Volume: theory against experiment

Gd6Mg23C (Fm-3m). Calculations give 24.15 Å³/atom with DFT (r2SCAN) and 24.3 Å³/atom with PBE+U. Experiment gives 24.47 Å³/atom (298 K, diffraction).

C6H18CoHgN4Sb2Se5 (P-1). Calculations give 12.34 Å³/atom with r2SCAN+rVV10. In the lab it is 12.55 Å³/atom (296 K, diffraction).

Ca3Sc2Ge3O12 garnet. Calculations give 12.24 Å³/atom with DFT (r2SCAN). Measurements give 12.24 Å³/atom (diffraction).

K2SeO4 (Pnma). Calculations give 16.9 Å³/atom with DFT (r2SCAN) and 16.39 Å³/atom with r2SCAN+rVV10. Experiment gives 17.19 Å³/atom (diffraction) and 17.19 Å³/atom (diffraction).

C10H28Cl4P4Si (P-1). Calculations give 10.73 Å³/atom with r2SCAN+rVV10. Experiment gives 11.06 Å³/atom (100 K, diffraction).

Na2CdGe2Se6 (Cc). Calculations give 28.36 Å³/atom with PBE0, 28.45 Å³/atom with hybrid DFT (HSE06) and 27.22 Å³/atom with DFT-PBEsol. Measurements give 27.11 Å³/atom (296 K, diffraction).

ludlamite Fe3(PO4)2·4H2O. Calculations give 9.119 Å³/atom with hybrid DFT (HSE06), 8.938 Å³/atom with DFT (r2SCAN) and 8.761 Å³/atom with DFT-PBEsol. Experiment gives 8.92 Å³/atom (4 K, diffraction).

beta-UO2(OH)2. Calculations give 12.2 Å³/atom with r2SCAN+rVV10. Experiment gives 12.59 Å³/atom (diffraction).

Cs2HfF6 (P-3m1). Calculations give 20.51 Å³/atom with hybrid DFT (HSE06), 21.06 Å³/atom with DFT-PBE and 19.28 Å³/atom with DFT-PBEsol. Measurements give 19.65 Å³/atom (diffraction).

C14H14F6N2O6S2 (P-1). Calculations give 10.1 Å³/atom with r2SCAN+rVV10. In the lab it is 10.87 Å³/atom (173 K, diffraction).

Be4TeO7 (F-43m). Calculations give 9.02 Å³/atom with hybrid DFT (HSE06), 8.912 Å³/atom with DFT (LDA) and 9.36 Å³/atom with DFT-PBE. Measurements give 9.06 Å³/atom (diffraction).

K2CdAu4S4 (Ibam). Calculations give 25.12 Å³/atom with PET-MAD-S 1.6 (machine-learned potential), 25.01 Å³/atom with DFT (r2SCAN) and 26.05 Å³/atom with DFT-PBE. Measurements give 24.60 Å³/atom (diffraction).